tetragonal ordered Cd0.25Zn0.75S (P-4m2), In at the Zn position (site 1 of 2), 1-in-12 replacement by HSE06 → theoretical widest gap near the Fermi level 2.350 eV, theoretical gap between filled and empty levels 0.000 eV [experiment: Cd0.25Zn0.75S (alloy, P63mc): band gap 3.2 eV (film, optical absorption)]
triclinic Sn2Ge6SeTe7 (P1), Bi at the Te position (site 3 of 7), 1-in-14 replacement by HSE06 → theoretical widest gap near the Fermi level 0.404 eV, theoretical gap between filled and empty levels 0.000 eV
triclinic Bi4Ta2O11 (P-1) by DD-r2SCANH → theoretical widest gap near the Fermi level 4.624 eV, theoretical gap between filled and empty levels 4.624 eV
Mg7ZnO8 (Pmmm), S substituting for O (site 1 of 4), 1 in 16 by HSE06 → theoretical widest gap near the Fermi level 4.866 eV, theoretical gap between filled and empty levels 4.866 eV
pyrochlore-type In2Si2O7 by BEEF-vdW → theoretical widest gap near the Fermi level 2.173 eV, theoretical gap between filled and empty levels 2.173 eV
orthorhombic ordered WS1.5Se0.5 (Imm2) by rev-vdW-DF2 → theoretical widest gap near the Fermi level 0.945 eV, theoretical gap between filled and empty levels 0.945 eV
natrochalcite-type NaH3Co2Mo2O10, Ga at the Co position, 1-in-4 replacement by HSE06 (remark: doubtful: the cell isn't fully relaxed) → theoretical widest gap near the Fermi level 2.866 eV, theoretical gap between filled and empty levels 0.074 eV, net spin moment of the cell 8 μB, largest spin moment on one atom 2.693 μB
trigonal Mg2Cd4S3Se3 (P3m1), neutral vacant S site (next to 3 Cd and 1 Mg), cell size N_atoms = 36 by r2SCAN → theoretical widest gap near the Fermi level 1.793 eV, theoretical gap between filled and empty levels 1.793 eV
hexagonal perovskite Ba5Ta4O15, Sn at the Ta position (3-fold site), 1-in-4 replacement by PBEsol → theoretical widest gap near the Fermi level 2.584 eV, theoretical gap between filled and empty levels 0.000 eV [experiment: undoped Ba5Ta4O15 (layered perovskite type, P-3m1): band gap 3.9 eV (powder)]
rhombohedral Mg2Cd4ZnSe7 (R3m) by HSE06 → theoretical widest gap near the Fermi level 1.884 eV, theoretical gap between filled and empty levels 1.884 eV
monoclinic SnSi5Ge6 (P2), Sb at the Ge position (next to 3 Si and 1 Sn), 1-in-12 replacement by PBEsol → theoretical widest gap near the Fermi level 0.352 eV, theoretical gap between filled and empty levels 0.000 eV
tetragonal ScAgCr2O8 (I-4m2), W at the Cr position (site 2 of 2), 1-in-6 replacement by HSE06 → theoretical widest gap near the Fermi level 1.527 eV, theoretical gap between filled and empty levels 1.527 eV
wurtzite-stannite Cu2HgSiSe4, Nb at the Si position, 1-in-4 replacement by HSE06 (remark: doubtful) → theoretical widest gap near the Fermi level 0.688 eV
orthorhombic VNbO4 (Pmma), W at the Nb position, 1-in-4 replacement by PBE0 → theoretical widest gap near the Fermi level 2.302 eV, theoretical gap between filled and empty levels 2.302 eV, net spin moment of the cell 7 μB, largest spin moment on one atom 1.523 μB
tetragonal CsMg4P2As (P4/mmm) by mBJ → theoretical widest gap near the Fermi level 1.988 eV, theoretical gap between filled and empty levels 1.988 eV
monoclinic Cd6ZnSe3Te4 (Cm) by AM05 → theoretical widest gap near the Fermi level 0.476 eV, theoretical gap between filled and empty levels 0.476 eV
triclinic In2CrMnO6 (P1) by HISS → theoretical widest gap near the Fermi level 3.400 eV, theoretical gap between filled and empty levels 3.400 eV, largest spin moment on one atom 3.531 μB
monoclinic Ga7SeN8 (Cm), near pair by HSE12s → theoretical widest gap near the Fermi level 1.998 eV, theoretical gap between filled and empty levels 1.998 eV
monoclinic HgZn3Se3Te (Pm), S at the Se position (next to 1 Hg and 3 Zn), doped with 16.7% sulfur by HSE06 → theoretical widest gap near the Fermi level 1.052 eV, theoretical gap between filled and empty levels 1.052 eV
tetragonal GeS2 (I-42d), Te at the S position, doped with 5% tellurium by HISS → theoretical widest gap near the Fermi level 3.346 eV, theoretical gap between filled and empty levels 3.346 eV [experiment: undoped GeS2 (amorphous, glass): optical gap 3.2 eV (approximate)]
orthorhombic SrLaAgS2Te (Cmcm), neutral S interstitial, cell size N_atoms = 36 by DD-PBE0 → theoretical widest gap near the Fermi level 2.265 eV, theoretical gap between filled and empty levels 2.265 eV
orthorhombic ordered AlP0.625Sb0.375 (Amm2), neutral vacant P site (site 1 of 4), cell size N_atoms = 32 by HSE06 → theoretical widest gap near the Fermi level 0.425 eV, theoretical gap between filled and empty levels 0.425 eV, net spin moment of the cell 1 μB, largest spin moment on one atom 0.080 μB
orthorhombic B5N3P2 (Imm2), neutral antisite B on the P sublattice, cell size N_atoms = 70 by SCAN0 → theoretical widest gap near the Fermi level 1.876 eV, theoretical gap between filled and empty levels 1.876 eV
monoclinic Lu2Si2O7 (P21/m), neutral vacant O site (site 5 of 5), cell size N_atoms = 44 by HISS → theoretical widest gap near the Fermi level 5.368 eV, theoretical gap between filled and empty levels 5.368 eV [experiment: undoped Lu2Si2O7 (C2/m): optical gap 7.15 eV (10 K, exciton peak in synchrotron VUV luminescence excitation)]
orthorhombic YAgZrS4 (Imma), I at the S position (next to 1 Ag, 2 Y and 1 Zr), 1-in-16 replacement by HSE06 → theoretical widest gap near the Fermi level 1.468 eV, theoretical gap between filled and empty levels 0.000 eV
CdI2-type SiS2, Se at the S position, doped with 5.56% selenium by GW (G0W0@r2SCAN) → theoretical widest gap near the Fermi level 2.399 eV, theoretical gap between filled and empty levels 2.399 eV
zinc-blende GaN (F-43m), Cr at the Ga position, doped with 6.25% chromium by HSE06 (remark: doubtful: the cells may be in different spin or electronic states, so their differences needn't come from the stated change) → theoretical widest gap near the Fermi level 1.948 eV, theoretical gap between filled and empty levels 0.916 eV [experiment: undoped GaN (zincblende, F-43m): band gap 3.3 eV (low temperature)]
orthorhombic MgZn2S3 (Cmc21), neutral vacant Zn site, cell size N_atoms = 48 by MS1 → theoretical widest gap near the Fermi level 3.086 eV, theoretical gap between filled and empty levels 0.000 eV
monoclinic LiTlSSe (C2) by PBEsol → theoretical widest gap near the Fermi level 1.005 eV, theoretical gap between filled and empty levels 1.005 eV
triclinic In5Ga3Se4S4 (P1), I at the Se position (site 2 of 4), 1-in-8 replacement by LDA → theoretical widest gap near the Fermi level 0.239 eV, theoretical gap between filled and empty levels 0.000 eV
tetragonal ScSi2NbO8 (I-4), Bi at the Si position (site 2 of 2), 1-in-4 replacement by HSE06 → theoretical widest gap near the Fermi level 2.308 eV, theoretical gap between filled and empty levels 0.688 eV, net spin moment of the cell 1 μB, largest spin moment on one atom 0.209 μB
Sb4SeTe5 (R3m), Sn substituting for Sb (site 2 of 4), 1 in 16 by HSE06+D3(BJ) → theoretical widest gap near the Fermi level 0.423 eV, theoretical gap between filled and empty levels 0.000 eV